Computed values

Compound, Symmetry, System, Theory, Remark, Result, experiment
Zn3ScGaO6, "R3m, no. 160", -, DFT (PBE), -, D_calc 5.006 g/cm³; average nearest-neighbor distance 2.000 angstrom; lattice parameter a 3.317 angstrom; length of lattice vector c 42.49 angstrom; Sc-site bond length averaged over the 3 nearest neighbours 1.915 angstrom, -
KSb2, "Fd-3m, no. 227", -, LAK, doubtful, density of electronic states g(E) within roughly 0.2 eV on either side of the Fermi level 0.860 states/eV per atom, -
FeIr3Ni2Si3, "P3m1, no. 156", -, MACE-MPA-0 (machine-learned potential), -, polycrystalline shear modulus in the Voigt-Reuss-Hill approximation 38.73 GPa; polycrystalline Young's modulus (Hill) 109.2 GPa; elastic stiffness c11 281.3 GPa; elastic stiffness c12 193.1 GPa; elastic stiffness c13 157.2 GPa; elastic stiffness c33 250.5 GPa, -
CuAl5, "Amm2, no. 38", -, EAM (force field), doubtful: it relaxed to a cell whose proportions differ from the given one's by over 8%, cell volume per atom 16.2 Å^3/atom, -
V2MoO8, -, nanosheet, r2SCAN meta-GGA, -, hole conductivity effective mass (directional harmonic mean) 5.708 m0, -
ThAu2Ge2, P4/nmm, -, SevenNet-0 (machine-learned potential), doubtful: it relaxed to a cell whose proportions differ from the given one's by over 8%, cell volume per atom 21.0 Å^3/atom, -
In3Pb, "Cmmm, no. 65", -, PET-OMAD-S (machine-learned potential), doubtful; without LO-TO splitting, highest optical phonon frequency at Γ 104 cm^-1, -
KHAs2O6, "P21/c, no. 14", +2.4% biaxial strain in the (100) plane, DFT (PBE), -, lattice parameter a 6.093 angstrom; lattice parameter b 10.06 angstrom; length of lattice vector c 9.581 angstrom; D_calc 3.249 g/cm³; average nearest-neighbor distance 1.708 angstrom; minimum first-shell distance around O 1.011 angstrom, -
NaLaSeTe, "R3m, no. 160", -, DFT (PBE), -, hole conductivity effective mass (directional harmonic mean) 0.645 m0, -
C15 LaIr2, -, -1.2% uniaxial strain along [110], SevenNet-l3i5 (machine-learned potential), -, strain energy per atom 1.273 meV atom⁻¹; uniaxial stress (tension positive) -1.768 GPa, -
AuAl5S8, F-43m, -, PET-OMat-S+D3(BJ) (machine-learned potential), -, lowest ω_opt(Γ) (< 0 if imaginary) -81.16 cm^-1, -
ordered Mg0.5Zn0.5O, "P3m1, no. 156", -, GLLB-SC, doubtful, hole conductivity effective mass (directional harmonic mean) 1.025 m0, -
CoPd3Ni2, "Amm2, no. 38", +3% biaxial strain in the (001) plane, EAM (force field), -, cell volume per atom 13.6 Å^3/atom, -
Lu5Fe2B2C5, "Cmmm, no. 65", -, DFT (PBE), -, formation enthalpy -0.22 eV atom⁻¹, -
B2 GdAg, -, -, r2SCAN meta-GGA, -, cell volume per atom 24.3 Å^3/atom, volume = 24.11 Å³/atom (diffraction)
rhombohedral double perovskite Ba2BiSbO6, -, -1.6% biaxial strain in the (10-10) plane, MACE-MPA-0 (machine-learned potential), -, strain energy per atom 4.484 meV atom⁻¹; average in-plane stress (σxx + σyy)/2 (tensile > 0) -2.825 GPa, -
Hg6SSe5, Cm, -, PET-OMAD-S+D3(BJ) (machine-learned potential), -, cell volume per atom 27.3 Å^3/atom, -
rutile HfO2, P42/mnm, +1.6% biaxial strain in the (001) plane, DFT (PBEsol), -, electron effective mass 0.70 m0, -
HgSnSe3, "P3m1, no. 156", +3.6% uniaxial strain along [11-20], DFT-LDA, -, density of electronic states g(E) within roughly 0.2 eV on either side of the Fermi level 0.564 states/eV per atom; strain energy per atom 5.261 meV atom⁻¹; uniaxial stress (tension positive) 1.901 GPa, -
ZrTi5N6, "C2/m, no. 12", +1% biaxial strain in the (001) plane, SevenNet-l3i5 (machine-learned potential), -, strain energy per atom 2.988 meV atom⁻¹; average in-plane stress (σxx + σyy)/2 (tensile > 0) 4.725 GPa, -
HfTi4NbC6, P3m1, -, optB88-vdW, -, density of electronic states g(E) within roughly 0.4 eV on either side of the Fermi level 0.217 states/eV per atom, -
HgMgSeTe, "R3m, no. 160", +6.75% shear strain between [11-20] and [0001], PBE0@PBE, -, calculated electronic band gap 1.61 eV, -
RuCo5Cu, P-6m2, +1.2% shear strain between [0001] and [1-100], DFT (PBE), -, net magnetic moment μ 1.05 μB per atom, -
Li2HfWO6, "C2, no. 5", +0.8% uniaxial strain along [001], DFT (PBE), -, calculated minimum direct band gap 3.540 eV, -
Sn3S2Se, "Immm, no. 71", -, PET-OMat-S (machine-learned potential), without LO-TO splitting, highest optical phonon frequency at Γ 178 cm^-1, -
ordered Hf0.75Zr0.25O2, "P-4m2, no. 115", -, GW (G0W0 from PBE), -, calculated minimum direct band gap 6.062 eV, -
Hf3SnO8, "P-43m, no. 215", -, MS2, doubtful, hole conductivity effective mass (directional harmonic mean) 1.596 m0, -
BaPbTi2O6, "Fm-3m, no. 225", at 4 GPa, DFT (PBEsol), -, lattice parameter a 7.846 angstrom; D_calc 7.375 g/cm³; average nearest-neighbor distance 2.124 angstrom; minimum first-shell distance around O 1.961 angstrom; d_max from O to its first coordination shell 1.961 angstrom; change in cell volume -2.033 %, -
rock-salt aluminum arsenide, -, -, DFT (PBE), -, bulk modulus B 82 GPa, AlAs (F-43m): bulk modulus = 78.1 GPa
ordered Mg0.5Hg0.5Cl2, "P-4m2, no. 115", at 2 GPa, GW (G0W0 from PBE), -, calculated minimum direct band gap 3.984 eV, -
PdFe, "P4/mmm, no. 123", on the lattice of NiFe, CHGNet 0.3.0 (machine-learned potential), -, lowest ω_opt(Γ) (< 0 if imaginary) 200.7 cm^-1, -
Ag5NiSn2, "Pmm2, no. 25", +1% uniaxial strain along [100], DFT (PBEsol), -, calculated electronic band gap 0.00 eV, -